YCu4Al8 (I4/mmm), +1% biaxial strain in the (100) plane; GGA-PBE (remark: doubtful); ε_zz (z normal to the (100) plane) -0.696 %
monoclinic NaCrSe2 (C2/m); HSE (remark: not the ground state); net magnetization 0.0 μ_B/atom [lab value: NaCrSe2 (R-3m): saturation moment per atom 0.75 μB (single crystal, in a saturating field, 2 K, SQUID magnetometry)]
trigonal Na2ThN2 (P-3), pressurized to 6 GPa; r²SCAN; electron band mass 0.97 m_e
rock-salt ScN (Fm-3m), (001) biaxial strain, ε_∥ = -3%, ε_⊥ = 0; PET-OMat-S (machine-learned potential); strain energy 34.55 meV per atom; mean in-plane stress (negative in compression) -17.40 GPa
hexagonal SrBPF10 (P-62m); PBE0@PBE; theoretical lowest direct bandgap 10.52 eV
TiSSe, sheet, at the lattice parameters of MoSSe; r²SCAN; mean distance to the closest neighbouring atom 2.428 Å; thickness t measured between outermost atomic centres 3.373 Å; mean Ti-site bond distance (CN = 6) 2.461 Å
PtZrSe4, sheet; r²SCAN; EA 4.9 eV
orthorhombic HfNb3O8 (Immm), biaxial ε_∥ = -3%, (001) plane; GGA-PBEsol; density of states within about 0.4 eV of the Fermi energy 0.458 states/eV per atom
rhombohedral CoNi4Si10 (R-3m), uniaxially strained by -2.25% along [0001], zero transverse strain; GFN1-xTB (tight binding); strain energy 3.271 meV per atom; longitudinal stress in uniaxial tension (+) or compression (−) -3.499 GPa
trigonal ScCu2GaO4 (P-3m1), pressurized to 12 GPa; GW (G₀W₀@PBE); theoretical lowest direct bandgap 3.331 eV
CoS2 (Pa-3); GGA-PBE; density of states within about 0.4 eV of the Fermi energy 0.521 states/eV per atom; DOS spin polarization near E_F 34.62 %; maximum spin magnetic moment on a single atom 0.786 μB [lab value: ordered moment 0.85 μB (for Co, neutron diffraction)]
AgCu (P3m1), -0.75% biaxial strain in the (11-20) plane; GGA-PBEsol; density of states within about 0.2 eV of the Fermi energy 0.287 states/eV per atom; average electron speed at the Fermi level 11.13 10⁵ m/s; mean in-plane stress (negative in compression) -1.212 GPa
tetragonal GeSi7 (P-4m2), biaxial ε_∥ = -3%, (001) plane; Tersoff (force field) (remark: without LO-TO splitting); top zone-centre optical mode 551 cm⁻¹
chalcopyrite CuGaSe2 (I-42d), biaxial ε_∥ = +3%, (001) plane; GGA-PBE; mean atomic volume 23 Å3/atom [lab value: unstrained CuGaSe2 (I-42d): volume 21.76 Å³/atom (293 K, diffraction)]
monoclinic MnMoGa2 (P2_1/m); MACE-MPA-0 (machine-learned potential) (remark: without LO-TO splitting); top zone-centre optical mode 184 cm⁻¹
Sb2O2ClBr, sheet; LDA; EA 5.4 eV